According to SevenNet-l3i5 (machine-learned potential), Sn5GeSi2 [Cm, no. 8] has a longitudinal acoustic velocity (polycrystalline average) of 3.805 km s⁻¹, a transverse elastic wave velocity in the polycrystal of 1.903 km s⁻¹ and a ΘD (elastic) of 204.8 K.

According to MACE-MPA-0 (machine-learned potential), 3C-aluminium nitride has a longitudinal acoustic velocity (polycrystalline average) of 10.66 km s⁻¹, a transverse elastic wave velocity in the polycrystal of 6.042 km s⁻¹ and a ΘD (elastic) of 907.5 K. In experiments on AlN (P63mc), the longitudinal speed of sound is 10.72 km/s (ceramic, hot pressed, 2 um grains, 1% voids), the transverse speed of sound is 6.4 km/s (from the single-crystal elastic constants) and the Debye temperature is 950 K.

At the PBE level, Y2AsPO8 [I-4m2, no. 119] shows a longitudinal acoustic velocity (polycrystalline average) of 6.731 km s⁻¹, a transverse elastic wave velocity in the polycrystal of 3.532 km s⁻¹ and a ΘD (elastic) of 501.2 K.

According to PET-MAD-S 1.6+D3(BJ) (machine-learned potential), In2Al2As2SbP [Pm, no. 6] has a longitudinal acoustic velocity (polycrystalline average) of 4.659 km s⁻¹, a transverse elastic wave velocity in the polycrystal of 2.552 km s⁻¹ and a ΘD (elastic) of 285.9 K.

At the PBE level, zinc-blende gallium monoarsenide [F-43m, no. 216] (remark: doubtful: the k-mesh, or the interpolation on it, may be too coarse) shows a longitudinal acoustic velocity (polycrystalline average) of 4.439 km s⁻¹, a transverse elastic wave velocity in the polycrystal of 2.658 km s⁻¹ and a ΘD (elastic) of 303.8 K. Measurements on GaAs (F-43m) find a longitudinal speed of sound of 5.12 km/s, a transverse speed of sound of 3.35 km/s (single crystal, 300 K, piezoelectrically active shear mode) and a Debye temperature of 340 K (zincblende).

At the PET-MAD-S 1.6 (machine-learned potential) level, In3GaAs2Sb2 [Fmm2, no. 42] shows a longitudinal acoustic velocity (polycrystalline average) of 3.862 km s⁻¹, a transverse elastic wave velocity in the polycrystal of 2.111 km s⁻¹ and a ΘD (elastic) of 225.5 K.

According to PBE, Mg6SbAs3 [Cm, no. 8] has a longitudinal acoustic velocity (polycrystalline average) of 4.108 km s⁻¹, a transverse elastic wave velocity in the polycrystal of 2.030 km s⁻¹ and a ΘD (elastic) of 238.7 K.

According to PBEsol, pyrite-type platinum diarsenide has a longitudinal acoustic velocity (polycrystalline average) of 5.091 km s⁻¹, a transverse elastic wave velocity in the polycrystal of 2.927 km s⁻¹ and a ΘD (elastic) of 370.4 K. Measurements on it find a Debye temperature of 325 K (approximate).